First-principles data

MnCo2Sn [Fm-3m], W substituting for Mn, 1 in 8 / r2SCAN / density of states within about 0.4 eV of the Fermi level: 0.367 states/eV per atom / spin polarisation near the Fermi level: 35.99 % / net spin moment of the cell: 39.17 μB / largest spin moment on one atom: 3.558 μB
InAl5Sb6 [Cm] / HSE06 / calculated widest gap near the Fermi level: 1.425 eV / calculated gap between filled and empty levels: 1.425 eV
TaCo [P21/m] / MACE-MPA-0 (machine-learned potential) / volume: 14.2 Å³ per atom
TaRh2Zn [I4/mmm], (100) surface, 4.1 Å film / PBEsol / density of states within about 0.2 eV of the Fermi level: 0.826 states/eV per atom
Ba3BiO [R-3m], Si substituting for Bi, 1 in 7 / r2SCAN+D4 / density of states within about 0.4 eV of the Fermi level: 0.473 states/eV per atom
PtCu [Pmc21], (110) surface, 7.9 Å film / r2SCAN / mean distance to the nearest neighbour: 2.558 Å / distance between the film's outermost nuclei: 6.681 Å / shortest distance between two atoms: 2.473 Å
alpha-UO3 [P-3m1] / r2SCAN+D3(BJ) / volume: 12.7 Å³ per atom [experiment: UO3 (Pm-3m): volume = 17.82 Å³/atom (diffraction)]
Ba4CuZn(101) slab [P4/mmm], 11.5 Å film / PBEsol / density of states within about 0.2 eV of the Fermi level: 0.972 states/eV per atom